Calculated properties

Calculations on Ir4SnP11 in P1 (dopant pair: middle) with DFT-HSE06 yield a calculated largest eigenvalue gap in the neighborhood of the Fermi level of 0.262 eV and a calculated highest occupied to lowest unoccupied eigenvalue gap of 0.000 eV. With DD-PBE0, we obtain for scandium at the titanium position (Sc_Ti) (site 1 of 2) in hexagonal barium titanate (1/6 substitution) (remark: doubtful: the cell's symmetry or starting geometry may have kept it from a lower structure) a calculated largest eigenvalue gap in the neighborhood of the Fermi level of 3.012 eV and a calculated highest occupied to lowest unoccupied eigenvalue gap of 0.000 eV. Measurements on undoped BaTiO3 (tetragonal, P4mm) find a band gap of 3.2 eV. Calculations on MgZn3S4 in I-42m with DFT-HSE06 yield a calculated largest eigenvalue gap in the neighborhood of the Fermi level of 3.634 eV and a calculated highest occupied to lowest unoccupied eigenvalue gap of 3.634 eV. In the lab, Zn0.75Mg0.25S (alloy, P63mc) shows a band gap of 3.95 eV (film, 300 K, optical transmission). Calculations on Ir substituting for Ta in Ba2LaTaO6 in R-3 (1 in 4) with AM05 yield a calculated largest eigenvalue gap in the neighborhood of the Fermi level of 2.285 eV and a calculated highest occupied to lowest unoccupied eigenvalue gap of 0.000 eV.